First-principles data

ordered Cd$_{0.5}$Zn$_{0.5}$Br$_{2}$, 2D sheet; HSE06; electron affinity χ: 3.1 eV
monoclinic Mn$_{2}$GeMoO$_{7}$ (No. 8); PBEsol; magnetization M: 0.9 μB per atom
InAlAsSb (Pm), +0.75% uniaxial strain along [100]; r2SCAN; cell parameter a: 7.566 Å; b: 4.318 Å; lattice parameter c: 7.524 Å; D$_{calc}$: 4.862 g/cm³; mean nearest-neighbour (NN) spacing: 2.583 Å; shortest As nearest-neighbour distance: 2.477 Å
rhombohedral ordered Sc$_{0.5}$In$_{0.5}$N (No. 166); PBE; directional harmonic mean hole mass ⟨1/m$_{h}$*⟩⁻¹: 0.413 mₑ; arithmetic mean of the Voigt and Reuss shear moduli: 98.28 GPa; Hill Young's modulus E$_{H}$: 249.2 GPa; elastic stiffness coefficient c$_{11}$: 356.5 GPa; elastic stiffness coefficient c$_{12}$: 103.7 GPa
MgSnAs2 (R3m), -3% uniaxial strain along [0001]; PBE; E(ε) − E(0): 4.995 meV per atom; uniaxial stress (tension positive): -1.832 GPa
β-manganese pyrovanadate; PBE; cell parameter a: 6.408 Å; b: 8.775 Å; lattice parameter c: 5.067 Å; D$_{calc}$: 3.859 g/cm³; mean nearest-neighbour (NN) spacing: 1.812 Å; cell angle beta (conventional cell): 102.0 ° [measured: a = 6.713, b = 8.725, c = 4.969 Å (beta, monoclinic, diffraction, on the paper's own axes), density = 3.8 g/cm³ (thortveitite type, X-ray)]
BaSrTi2O6 (Fm-3m), +3% uniaxial strain along [111], other dimensions held; rigid-ion Morse (force field) (remark: without LO-TO splitting); highest-frequency Γ mode without LO–TO splitting: 775 cm-1
RhNiAl2 (P4/mmm); RPBE; average volume per atom: 13 Å³/atom
hexagonal ordered Sn$_{0.5}$Ge$_{0.5}$ (No. 186); PET-OMAD-S (machine-learned potential); average volume per atom: 29 Å³/atom
TaNb3P4 (R-3m); MACE-MPA-0 (machine-learned potential); minimum optical phonon frequency ω$_{min}$ at the Γ point (imaginary modes negative): 61.14 cm-1
Cs5RbBr6 (P2/m), -2.4% uniaxial strain along [100]; PET-OMAD-S+D3(BJ) (machine-learned potential); E(ε) − E(0): 1.948 meV per atom; uniaxial stress (tension positive): -0.758 GPa
Ga2TeSe (P-6m2), at 4 GPa; PBE+D3(BJ) (remark: without LO-TO splitting); highest-frequency Γ mode without LO–TO splitting: 313 cm-1